Computed values

ordered Ga0.5Al0.5N in R3m was studied in B3LYP, where its calculated smallest direct gap equals 4.484 eV. Ba3LaO4 in C2/m (biaxial ε∥ = -4.5%, (001) plane) was studied in WC, where its calculated band gap equals 0.0 eV. Within r2SCAN+D3(BJ)-ATM, Cs2S2Se in Cmc2_1 is found to have a volume of 35 Å³/atom. Within optB88-vdW, B2O5SrZn in C2 is found to have an electron effective mass of 0.50 m_e. Within r2SCAN meta-GGA, Cr3Ge4VZr4 in C2/m (remark: doubtful: the cells may be in different spin or electronic states, so their differences needn't come from the stated change) is found to have a density of 6.908 g/cm³, a mean distance to the nearest neighbour of 2.681 Å, a mean distance from V to its 8 nearest neighbours of 2.668 Å and a mean distance from Cr to its 8 nearest neighbours of 2.659 Å. ordered KLiS0.5Se0.5 in P4mm was studied in AFQMC, where its cohesive energy equals 3.191 eV/atom. Within rev-vdW-DF2, CsRbMg2P2 in P4mm is found to have a calculated band gap of 1.4 eV. Within GGA-PBEsol, Hf3ZrSe8 in P2/m (remark: without LO-TO splitting) is found to have a highest zone-center phonon of 257 cm-1. ordered Nb2CSe0.5S0.5Te in Cm (biaxial ε∥ = +1%, (100) plane) was studied in DFT-LDA (remark: doubtful), where its density of states within about 0.2 eV of the Fermi level equals 0.187 states/eV per atom. F6HfMn in R-3 was studied in HISS, where its calculated band gap equals 6.9 eV. Within r2SCAN meta-GGA, Sb4AlNAs4 in I-4 (-0.5% uniaxial strain along [110]) (remark: without LO-TO splitting) is found to have a highest zone-center phonon of 391 cm-1. MoPt2 in I4/mmm (keeping the TaPt2 lattice) was studied in r2SCAN meta-GGA (remark: doubtful: the average over energy may be far from the value at the Fermi level itself, and can even change the other way), where its density of states within about 0.2 eV of the Fermi level equals 0.787 states/eV per atom. O3Ti in P6_322 (keeping the IrO3 lattice) was studied in HSE06 hybrid DFT, where its density of states within about 0.2 eV of the Fermi level equals 0.124 states/eV per atom, its spin polarisation near the Fermi level equals -100 % and its largest spin moment on one atom equals 0.693 μB. BaO in P42/mnm was studied in r2SCAN meta-GGA (remark: without LO-TO splitting), where its highest zone-center phonon equals 383 cm-1. Experiment gives BaO (Fm-3m) a highest zone-centre phonon of 146 cm⁻¹ (infrared TO mode). MnSiZn in I4/mmm was studied in r2SCAN meta-GGA, where its density equals 6.177 g/cm³, its mean distance to the nearest neighbour equals 2.409 Å, its lattice constant a equals 2.929 Å, its lattice constant c equals 18.60 Å and its mean distance from the Zn site to its 10 nearest neighbours equals 2.737 Å. AlCo4GeIn2 in Pmmm was studied in PBEsol+SOC, where its density of states within about 0.4 eV of the Fermi level equals 0.658 states/eV per atom, its largest spin moment on one atom equals 0.585 μB and its largest orbital moment on one atom, in size equals 0.037 μB.